DFT results

| crystal | space group | system | expt. | method | remark | result |
|---|---|---|---|---|---|---|
| diamond (C) | - | B on a lattice site (B_C), site fraction 1/32 | - | optB88-vdW | doubtful | cell spin magnetic moment 0.343 μB; max. atomic spin moment m_s 0.029 μB |
| BiSbTe3 | R3m, no. 160 | 2D slab, N = 2 layers | - | PBEsol+D3(BJ) | - | electron band mass 0.08 m_0 |
| CrP | - | film, in (100) orientation,, approximately 8 Å thick, with Sb on the outermost P sites | - | PBEsol | doubtful | vacuum work function 4.51 eV |
| Si-I | - | - | bulk modulus 97.8 GPa | revPBE | - | bulk modulus K 86 GPa |
| In3GaN2As2 | Pm, no. 6 | - | - | PBE | doubtful: it includes the strain energy of another functional's geometry | mixing enthalpy with respect to Pmc21 In2NAs and Pmc21 Ga2NAs 41.37 meV/atom |
| CsKMnH6 | F-43m | neutral H vacancy, 36-atom cell | - | PBEsol | - | mean radial displacement of the defect's first coordination shell (positive outward) 0.197 Å; largest atomic shift in the host crystal 0.274 Å |
| Cd4TeSe3 | P-43m, no. 215 | - | - | PET-MAD-S 1.6 (machine-learned potential) | - | G_VRH 14.31 GPa; VRH Young's modulus 38.76 GPa; maximum zone-centre phonon frequency ω_max of the modelled cell 169.8 1/cm; mixing enthalpy with respect to F-43m CdTe and F-43m CdSe 10.98 meV/atom; Poisson's ratio (Hill) 0.354; longitudinal wave speed c_L in a polycrystal 3.379 km/s |
| vacancy-ordered double perovskite Cs2PtI6(111) surface | - | t_film = 6.5 Å | bulk Cs2PtI6 (Fm-3m): optical gap 1.3 eV (powder, UV-vis-NIR with integrating sphere) | PBEsol | - | calculated VBM–CBM gap 0.93 eV |
| Ca3SiO | Imma | neutral Ca vacancy (11-fold site), 30-atom cell, from the pure elements | - | MACE-MPA-0 (machine-learned potential) | - | ΔE_f 1.67 eV |
| MoWO6 | P4mm, no. 99 | - | - | RPBE | doubtful: it relaxed to a cell whose proportions differ from the given one's by over 8% | cell volume per atom 15.8 Å³ per atom |
| SnS2(110) surface | I-42d, no. 122 | t_film = 10.2 Å | bulk SnS2 (CdI2 type, P-3m1): smallest direct gap 2.88 eV (single crystal, forbidden direct transitions, optical absorption) | PBE | - | calculated E_g^dir 1.540 eV |
| MgZr3 | Pm-3m | (111) surface, 10.2 Å film | - | PBEsol | - | surface energy γ 1.60 J m⁻² |